orthorhombic AgCuNi (Imma), P = 4.5 GPa; HISS; theoretical electronic band gap 0.00 eV
orthorhombic C26H18N4Ni (Cmc2_1), P = 6 GPa; r2SCAN+rVV10; cell length a 19.83 Å; lattice parameter b 12.20 Å; c-axis lattice parameter 6.043 Å; theoretical density 2.023 g cm⁻³; average nearest-neighbor distance 1.165 Å; d_min(C–first shell) 1.078 Å [experiment: C26H18N4Ni (Cmc21): a = 20.428, b = 12.905, c = 6.973 Å (150 K, diffraction, on the paper's own axes)]
Ru7Al (Fm-3m); PBEsol+DMFT; theoretical electronic band gap 0.00 eV
montroydite (HgO), under uniaxial strain of -0.75% in the [100] direction; r2SCAN+D3(BJ); E_strain 0.264 meV per atom; uniaxial normal stress (compression negative) -0.668 GPa
SrMg2Ir4Si4 (I-42m); vdW-DF-cx; near-Fermi-level density of states (DOS, window half-width ≈ 0.4 eV) 0.381 states/eV per atom
trigonal TiTa2Si3C6 (P3m1), +3% (11-20) biaxial strain; r²SCAN; average volume per atom 12.6 Å^3/atom
CaC2 (P-1); optB86b-vdW; harmonic mean of the directional hole effective masses 2.190 m_0
Ag4SF2 (I4/mmm); HSE06+D3; average volume per atom 19.6 Å^3/atom
FeNi5 (Cmmm); LDA (remark: doubtful: it includes the strain energy of another functional's geometry); E_form -0.04 eV atom⁻¹
cubic Ga4Mn (Im-3m), +2% (110) biaxial strain; SevenNet-0 (machine-learned potential) (remark: not the ground state); average volume per atom 17.9 Å^3/atom
tetragonal Zn7W (I4/mmm); PET-OMat-S (machine-learned potential); modulus of rigidity (Hill average) 57.16 GPa; E_VRH 146.9 GPa; C11 185.9 GPa; C12 67.28 GPa; C13 88.71 GPa; C33 161.3 GPa
cubic PbCu2Dy (Fm-3m); HISS; near-Fermi-level density of states (DOS, window half-width ≈ 0.2 eV) 1.769 states/eV per atom; spin polarization ratio near the Fermi energy -88.32 %; largest atomic spin magnetic moment 4.890 μ_B
monoclinic Cu2GeS3 (Cm), Imm2 atomic arrangement; PET-MAD-S 1.6 (machine-learned potential); average volume per atom 18.3 Å^3/atom
tetragonal Pt6NiMn (I4/mmm); v2-sregTM; net magnetization 0.73 Bohr magnetons per atom
rhombohedral RuKO3 (R-3); PBEsol; average volume per atom 14.4 Å^3/atom
Co2NiGa3 (P4/mmm); MACE-MPA-0 (machine-learned potential) (remark: doubtful: it relaxed to a cell whose proportions differ from the given one's by over 8%); E_form -0.32 eV atom⁻¹
monoclinic Hg2Mn2MgTe5 (Cm), lattice parameters set to MgCd2Hg2Te5 values; r²SCAN; net magnetization 1.00 Bohr magnetons per atom
monoclinic GaSc3In2N6 (Pm); evGW@r2SCAN; theoretical electronic band gap 2.53 eV
tetragonal Cu2Ta3 (I4/mmm); MACE-MPA-0 (machine-learned potential); E_form 0.06 eV atom⁻¹
K2NaLaF6 (P4/mbm); PET-MAD-S 1.6 (machine-learned potential); largest normal-mode wavenumber at the simulation cell's Brillouin-zone center 503.8 cm^-1; energy relative to the I4/m ordering 36.65 meV per atom
monoclinic AuCl3 (P2_1/c), P = 2 GPa; r²SCAN; theoretical minimum direct band gap 1.482 eV
tetragonal Au2SnGeP4 (I-42m); PBEsol; average volume per atom 21.7 Å^3/atom
cubic TaZrK2S6 (Fm-3m); PBEsol; E_form -1.16 eV atom⁻¹
orthorhombic W7Ta (Immm); r²SCAN; E_form -0.05 eV atom⁻¹
trigonal PuK2Cl6 (P-3m1); PBEsol+SOC; net magnetization 0.41 Bohr magnetons per atom
monoclinic SnPd5 (C2/m); PBEsol+DMFT; largest paramagnetic-state d-shell local moment at long times 0.026 μ_B; instantaneous d-shell moment (maximum over sites) 0.670 μ_B; mass enhancement m*/m 1.063
CaNiO2 (P4/mmm); LDA (remark: doubtful); mean magnitude of the group velocity on the Fermi surface 2.262 10⁵ m/s; largest atomic spin magnetic moment 0.317 μ_B
tetragonal SnMnLi2Se4 (I-4), +3% (110) biaxial strain; HSE12s; net magnetization 0.00 Bohr magnetons per atom
monoclinic Co2W5CrMo4 (C2/m), lattice parameters set to Mo4Mn5CrCo2 values; r²SCAN; incompressibility 604 GPa
rhombohedral ReSSe (R3m); optB88-vdW; E_form -0.26 eV atom⁻¹
trigonal GaNbZrC (P-3m1), P3m1-ordered, unlike-pair fraction 0%; r2SCAN+rVV10; average volume per atom 15.6 Å^3/atom
triclinic Zr3S2Te2Se2 (P1), P1-ordered, unlike-pair fraction 60%; LDA (remark: doubtful: it includes the strain energy of another functional's geometry); E_form -1.35 eV atom⁻¹